CCSD(T) embedded in RPA+ predicts that Br migration by the interstitial mechanism in ZnTe (zinc-blende, charge +1) (remark: The final single points moved r2SCAN's barrier by -0.15 eV, so it depends on the k-points, or on which electronic state a run finds; this method missed its lab check) has a three-dimensional diffusion barrier of 0.54 eV. HSE06 gives a K4P2S6·4H2O(011) slab in #14 (outermost layer H, subsurface O, from the bulk band edges) an E_vac − E_VBM of 4.91 eV. r2SCAN+rVV10 with HSE06 band edges predicts that lithium incorporated on the zinc sublattice in ordered Cd0.25Zn0.75Se in #115 (crystallographic site 2f, (x, y, z) = (0.5, 0.5, 0.26)) has a (0/1-) defect level above the top of the valence band of 0.10 eV and a (0/1-) defect level below the bottom of the conduction band of 2.01 eV. r2SCAN predicts that a random alloy of Al3NiC3 in R-3m has a mean magnitude of ms(Ni) inside atomic spheres of 0.28 Bohr magnetons. r2SCAN gives a neutral Ti vacancy in Ti4Ga5Al in P4/m (Ti-rich) a defect formation energy without geometry optimisation of 2.34 eV and a Δμ_tot of 0.0 Bohr magnetons. r2SCAN gives M'-TaYO4 in #13 an energy above the ground-state hull of 0.0 meV per atom, an atomisation energy per atom of 7.47 eV per atom, a mass per unit volume of 7.53 g/cc and a formation energy per atom including spin-orbit coupling of -3.561 eV per atom. When it is measured, the formation enthalpy is -2067 kJ/mol (M' monoclinic, powder, 298 K, oxide melt solution calorimetry with literature oxide enthalpies). When TaYO4 (M' monoclinic, P2/c) is measured, the density is 7.55 g/cm³ (lightly doped phosphor). r2SCAN predicts that an Al2GaN3(101) slab in #8 (outermost layer Al3N3, subsurface Ga2AlN3 and, on the other side, outermost layer Ga2AlN3, subsurface Al3N3) has a mean surface energy γ of 2.22 J/m^2, a filled surface-state position with respect to the VB maximum of 0.36 eV, a depth of empty surface states below the conduction band minimum of 0.72 eV and a directionally averaged mean tensile surface stress f of -1.7 N/m. HSE06 gives I on Se's site in Th2Se5 in Pbcn (site 4c at 0 0.75 0.25) (remark: further charges may be stable) a (1+/0) defect level above the top of the valence band of 1.36 eV and a (1+/0) defect level below the bottom of the conduction band of 0.00 eV. r2SCAN with HSE06 band edges gives interstitial Mg in rutile MgF2 in P42/mnm (in the growth that favours it most) (remark: further charges may be stable) a defect formation energy at the valence band maximum (q = +2) of -10.65 eV, a defect formation energy at the valence band maximum (q = +1) of -2.44 eV and a defect formation energy at the valence band maximum (q = 0) of 5.48 eV. r2SCAN predicts that a Ni4Ti3Sb4(001) slab in #121 (outermost layer a half layer of Ni, subsurface TiSb2, from the bulk band edges) has an E_vac − E_VBM of 4.65 eV. r2SCAN with HSE06 band edges predicts that niobium incorporated on the tungsten sublattice in WAcTmO6 in #149 (remark: 4f levels left out) has a (1+/0) defect level above the top of the valence band of 1.00 eV, a (1+/0) defect level below the bottom of the conduction band of 3.68 eV, a (0/1-) defect level above the top of the valence band of 1.08 eV and a (0/1-) defect level below the bottom of the conduction band of 3.60 eV. HSE06 predicts that a cinnabar-type HgSe(10-10) slab in #154 (outermost layer Se, subsurface Hg, from the bulk band edges) has an E_vac − E_VBM of 5.90 eV. Experimentally, HgSe (F-43m) has an ionisation energy of 5.8 eV (photoelectric threshold). HSE06 predicts that Ni on Zn's site in La3ZnGaSe7 in P63 has a (0/1-) defect level above the top of the valence band of 0.60 eV, a (0/1-) defect level below the bottom of the conduction band of 1.85 eV, a (1-/2-) defect level above the top of the valence band of 1.98 eV and a (1-/2-) defect level below the bottom of the conduction band of 0.47 eV. r2SCAN predicts that a TiCu4S4(102) slab in #121 (outermost layer TiCu4S4, subsurface TiCu4S4) has a specific surface energy of 0.81 J/m^2. HSE06 gives a brannerite-type V2ZnO6(20-1) slab (outermost layer O, subsurface V, from the bulk band edges) an electron affinity of 5.89 eV. r2SCAN+U gives a FeSO4F(001) slab in #15 (outermost layer a half layer of Fe, subsurface O) an outward relaxation of surface Fe atoms relative to the slab center of -1.68 Å. HSE06 gives a missing calcium atom in two-layer pseudowollastonite (CaSiO3) in #15 (crystallographic site 4c, frac. coords. [0.25, 0.25, 0]) a (0/1-) defect level above the top of the valence band of 1.16 eV, a (0/1-) defect level below the bottom of the conduction band of 5.38 eV, a (1-/2-) defect level above the top of the valence band of 1.28 eV and a (1-/2-) defect level below the bottom of the conduction band of 5.26 eV. r2SCAN+rVV10 with HSE06 band edges predicts that N on S's site in RbDyS2 in R-3m has a free-to-bound emission linewidth at 300 K (electron capture in charge state 0) of 0.49 eV. HSE06 predicts that fluorine incorporated on the oxygen sublattice in tetragonal TiBaO3 in #99 (1b site (0.5, 0.5, 0.04)) (remark: further charges may be stable; By its imaginary polar vibration the perfect crystal would distort at 0 K, and these numbers are for the undistorted form) has a (1+/0) defect level above the top of the valence band of 3.01 eV and a (1+/0) defect level below the bottom of the conduction band of 0.34 eV. r2SCAN with HSE06 band edges predicts that lithium incorporated on the zinc sublattice in BeZn3O4 in #31 (2a site at (0, 0.15, 0)) (remark: further charges may be stable) has a (0/1-) defect level above the top of the valence band of 0.67 eV and a (0/1-) defect level below the bottom of the conduction band of 2.82 eV. r2SCAN with HSE06 band edges gives aluminum incorporated on the silicon sublattice in monoclinic MgBa2Si2O7 (remark: further charges may be stable) a free-to-bound emission linewidth at 300 K (electron capture in charge state 0) of 0.70 eV. r2SCAN gives an In4Pt4Ba3(100) slab in #71 (outermost layer In4Pt4Ba3, subsurface In4Pt4Ba3) a mean of the two principal surface stresses (tension positive) of 0.8 N/m. r2SCAN+rVV10 gives Sn2SrI6 in #12 a cell volume per atom of 42.5 Å³ per atom. r2SCAN with HSE06 band edges predicts that a hydrogen interstitial defect in Al5Bi3O12 in #230 has a (1+/1-) defect level above the top of the valence band of 2.88 eV and a (1+/1-) defect level below the bottom of the conduction band of 1.49 eV. HSE06 gives C on O's site next to C on O's site in monoclinic ZrO2 in P21/c (remark: a level of C_O–C_O may be missing) an association energy (isolated defects minus complex) for C(O)^• + C(O)^••• ⇌ (C(O)-C(O))^•••• of 4.73 eV, an association energy (isolated defects minus complex) for C(O)^• + C(O)^• ⇌ (C(O)-C(O))^•• of 5.89 eV, an association energy (isolated defects minus complex) for C(O)′′ + C(O)^••• ⇌ (C(O)-C(O))^• of 5.26 eV, an association energy (isolated defects minus complex) for C(O)′′ + C(O)^•• ⇌ (C(O)-C(O))^× of 4.71 eV, an association energy (isolated defects minus complex) for C(O)′′ + C(O)^× ⇌ (C(O)-C(O))′′ of 2.44 eV and an association energy (isolated defects minus complex) for C(O)′′ + C(O)′′ ⇌ (C(O)-C(O))′′′′ of -0.90 eV. r2SCAN+rVV10 with HSE06 band edges gives antisite antimony on the tellurium sublattice in InCdSbTe in #160 a (0/1-) defect level above the top of the valence band of 0.03 eV and a (0/1-) defect level below the bottom of the conduction band of 0.78 eV. HSE06 predicts that Al on Zn's site next to a vacancy of In in InGaZnO4 in P2/m (an ordered alloy) (remark: Al_Zn–v_In(+1) can rearrange into a lower defect; the host may rearrange around Al_Zn–v_In(+1); Al_Zn–v_In can rearrange into a lower defect; shallow levels aren't counted) has a max. stable charge state of 1 e. DD-RSH-CAM predicts that C on As's site in MgSnAsP in I212121 (remark: further charges may be stable) has a (1+/1-) defect level above the top of the valence band of 0.23 eV and a (1+/1-) defect level below the bottom of the conduction band of 1.62 eV. r2SCAN+rVV10 gives a C6H8CdN10O4(11-1) slab in #15 (outermost layer H (out of NH), subsurface H (out of CH), N (out of ON), Cd, O (out of ON), C (out of CH), CO, N (out of NH) and NH2) a filled surface-state position with respect to the VB maximum of 0.39 eV, a depth of empty surface states below the conduction band minimum of 0.40 eV and a mean of the two principal surface stresses (tension positive) of -0.1 N/m. r2SCAN on a learned potential's paths predicts that Ba(i) diffusion in Y2BaO4 in #62 (ion charge: 2, path: the easiest that leads in all three directions) has a migration barrier Em for 3D percolation of 1.80 eV. HSE06 gives Ba on Hf's site next to La on Hf's site in monoclinic HfO2 in P21/c a metastable (2-/3-) defect level above the top of the valence band of 1.66 eV and a metastable (2-/3-) defect level below the bottom of the conduction band of 4.02 eV. DD-RSH-CAM predicts that nitrogen incorporated on the oxygen sublattice in WOF4 in #79 (remark: further charges may be stable) has a (0/1-) defect level above the top of the valence band of 5.33 eV and a (0/1-) defect level below the bottom of the conduction band of 3.71 eV.